{"compound": "ZnCdSn2P3As", "space_group": "P1", "system": "-1% biaxial strain in the (001) plane", "method": "r2SCAN", "remark": "without LO-TO splitting", "highest zone-center phonon [cm⁻¹]": 344}
{"compound": "ScHf2Cu3", "space_group": "P4/mmm", "method": "PBEsol", "remark": "without LO-TO splitting", "highest zone-center phonon [cm⁻¹]": 214}
{"compound": "CdTa3B8", "space_group": "P6/mmm", "method": "PBEsol", "remark": "without LO-TO splitting", "highest zone-center phonon [cm⁻¹]": 849}
{"compound": "ZnSe", "system": "at 0.5 GPa", "method": "LDA", "remark": "without LO-TO splitting", "highest zone-center phonon [cm⁻¹]": 222, "experiment": "ZnSe (zincblende, F-43m) at ambient pressure: highest zone-centre phonon = 207 cm⁻¹ (Raman scattering)"}
{"compound": "NiZn8", "space_group": "I4/mmm", "system": "on the lattice of NiAg8", "method": "PBEsol", "remark": "without LO-TO splitting", "highest zone-center phonon [cm⁻¹]": 137}
{"compound": "alpha-Bi2SeO5", "system": "+4.5% (001) biaxial strain", "method": "r²SCAN+D3(BJ)", "remark": "without LO-TO splitting", "highest zone-center phonon [cm⁻¹]": 813}
{"compound": "ordered Hf0.25Ti0.75C", "space_group": "Cmmm", "method": "PET-OMat-S (machine-learned potential)", "remark": "without LO-TO splitting", "highest zone-center phonon [cm⁻¹]": 725}
{"compound": "Cs2HgI", "space_group": "Cmcm", "method": "PBEsol", "remark": "without LO-TO splitting", "highest zone-center phonon [cm⁻¹]": 78}
{"compound": "SrN2", "space_group": "C2/c", "method": "HSEsol", "remark": "without LO-TO splitting", "highest zone-center phonon [cm⁻¹]": 1684}
{"compound": "BaSnWO6", "space_group": "P312", "system": "at the lattice parameters of SrSnWO6", "method": "r2SCAN", "remark": "without LO-TO splitting", "highest zone-center phonon [cm⁻¹]": 809}
{"compound": "ordered Cd0.25Zn0.75Se0.5Te0.5", "space_group": "R3m", "system": "+2.25% strain applied along the [11-20] axis", "method": "HSE06", "remark": "without LO-TO splitting", "highest zone-center phonon [cm⁻¹]": 221}
{"compound": "MgScV2N", "space_group": "P4/mmm", "method": "PET-MAD-S 1.6 (machine-learned potential)", "remark": "without LO-TO splitting", "highest zone-center phonon [cm⁻¹]": 671}
{"compound": "Na2AgF3", "space_group": "Immm", "method": "SevenNet-l3i5+D3(BJ) (machine-learned potential)", "remark": "without LO-TO splitting", "highest zone-center phonon [cm⁻¹]": 281}
{"compound": "SrZn2F6", "space_group": "P-31m", "method": "r2SCAN", "remark": "without LO-TO splitting", "highest zone-center phonon [cm⁻¹]": 450}
{"compound": "L12 TiIr3", "space_group": "Pm-3m", "method": "PBEsol", "remark": "without LO-TO splitting", "highest zone-center phonon [cm⁻¹]": 217}
{"compound": "Li2HgSiS3Se", "space_group": "Cm", "method": "PBEsol", "remark": "without LO-TO splitting", "highest zone-center phonon [cm⁻¹]": 519}
{"compound": "TiLi", "space_group": "P4/nmm", "method": "HISS", "remark": "without LO-TO splitting", "highest zone-center phonon [cm⁻¹]": 342}
{"compound": "PtPdAgMg", "space_group": "Pmmm", "method": "vdW-DF2", "remark": "without LO-TO splitting", "highest zone-center phonon [cm⁻¹]": 197}
{"compound": "ordered PbZr0.5Hf0.5O3", "space_group": "R3m", "method": "SevenNet-0 (machine-learned potential)", "remark": "without LO-TO splitting", "highest zone-center phonon [cm⁻¹]": 768}
{"compound": "HfAgZn2", "space_group": "Fm-3m", "method": "PET-OMat-S (machine-learned potential)", "remark": "without LO-TO splitting", "highest zone-center phonon [cm⁻¹]": 175}
{"compound": "β-Mg2V2O7", "system": "+1.6% strain applied along the [100] axis", "method": "r2SCAN", "remark": "without LO-TO splitting", "highest zone-center phonon [cm⁻¹]": 1034}
{"compound": "NaInSnF6", "space_group": "P312", "method": "PBEsol", "remark": "without LO-TO splitting", "highest zone-center phonon [cm⁻¹]": 518}
{"compound": "MnCo2Ge", "space_group": "Fm-3m", "system": "-1.5% biaxial strain in the (001) plane", "method": "HSE06", "remark": "without LO-TO splitting", "highest zone-center phonon [cm⁻¹]": 286}
{"compound": "TiGe", "space_group": "P213", "system": "at the lattice parameters of CrGe", "method": "r2SCAN", "remark": "without LO-TO splitting", "highest zone-center phonon [cm⁻¹]": 382}
{"compound": "Sn3ZnSe4", "space_group": "Amm2", "method": "r2SCAN", "remark": "without LO-TO splitting", "highest zone-center phonon [cm⁻¹]": 189}
{"compound": "CsHgInBr6", "space_group": "P312", "method": "LDA", "remark": "without LO-TO splitting", "highest zone-center phonon [cm⁻¹]": 192}
{"compound": "CaAgSn3", "space_group": "I4mm", "system": "on the lattice of BaAgSn3", "method": "HSE06", "remark": "without LO-TO splitting", "highest zone-center phonon [cm⁻¹]": 167}
{"compound": "AgCu2Ga", "space_group": "P4/mmm", "method": "LDA", "remark": "doubtful: differences from other cells or methods may come from unequal k-meshes, smearings or other settings; without LO-TO splitting", "highest zone-center phonon [cm⁻¹]": 236}
{"compound": "Pb2ZnSSe2", "space_group": "Imm2", "method": "AM05", "remark": "without LO-TO splitting", "highest zone-center phonon [cm⁻¹]": 276}
{"compound": "ZnAl2SnO6", "space_group": "P-3m1", "system": "+2.4% (0001) biaxial strain", "method": "rev-vdW-DF2", "remark": "without LO-TO splitting", "highest zone-center phonon [cm⁻¹]": 831}
{"compound": "Na2Rh", "space_group": "Fm-3m", "system": "at 3 GPa", "method": "CHGNet 0.3.0 (machine-learned potential)", "remark": "without LO-TO splitting", "highest zone-center phonon [cm⁻¹]": 189}
{"compound": "Cu2HgSnSe2Te2", "space_group": "Fmm2", "system": "+1% uniaxial strain along [010]", "method": "PBEsol", "remark": "without LO-TO splitting", "highest zone-center phonon [cm⁻¹]": 202}